DFT results

SrAl₂(P₂O₇)₂ (P1̄) was studied in GW (G0W0@r²SCAN), where its calculated energy gap equals 9.0 eV.
Within HSE06, Ra₂CmTaO₆ (Fm3̄m) is found to have a calculated energy gap of 4.1 eV.
CsAuF6 (R-3) was studied in HSE06, where its calculated energy gap equals 4.6 eV.
BaDyCuTe₃ (Cmcm) was studied in HSE06 (remark: 4f levels left out), where its calculated energy gap equals 1.1 eV.
BaYbAsCl (R3m) was studied in HSE06, where its calculated energy gap equals 1.0 eV.
Ag₃NpS₄ (P2/c) was studied in r2SCAN, where its calculated energy gap equals 0.0 eV.
strontium yttrium oxide (Cmcm) was studied in HSE06, where its calculated energy gap equals 4.7 eV. Experiment gives SrY2O4 (Pnma) a band gap of 6.1 eV (vacuum-ultraviolet reflectance).
Within r²SCAN+rVV10, ordered Sn₀.₂Ge₀.₈Te (Immm) is found to have a calculated energy gap of 0.0 eV.
ZrRhCuSn (F4̄3m) was studied in HSE06, where its calculated energy gap equals 0.2 eV.
Rb4Cd2PbSn (Amm2) was studied in HSE06, where its calculated energy gap equals 0.4 eV.
LuRu₃O₉ (P2₁/m) was studied in HSE06, where its calculated energy gap equals 1.4 eV.
Within HSE06, Ag₄ZrSe₄ (I4̄2m) is found to have a calculated energy gap of 1.9 eV.
Nb₂BP (P6₃/mmc) was studied in r2SCAN, where its calculated energy gap equals 0.0 eV.
Within HSE06, RbFe(SeO₃)(SeO₄) (R3̄m) is found to have a calculated energy gap of 3.7 eV.
Within r²SCAN+rVV10, ScWReO8 (P3m1) is found to have a calculated energy gap of 3.7 eV.
Sc₄MnRh₅ (P4/mmm) was studied in r2SCAN, where its calculated energy gap equals 0.0 eV.